Simulation summary

Crystal & Space group & Method & Volume [Å³/atom] & expt. \\
\hline
CaPbSr & Pnma, orthorhombic & DFT-LDA & 33.2 & volume = 35.84 Å³/atom (diffraction) \\
Ag$_{2}$BaC$_{2}$O$_{6}$ & P$\bar{3}$, trigonal & rev-vdW-DF2 & 15.5 & - \\
AsSbSc$_{2}$ & R$\bar{3}$m, rhombohedral & GAM & 23.2 & - \\
MgTi3N & Pm-3m & TPSS & 14.6 & - \\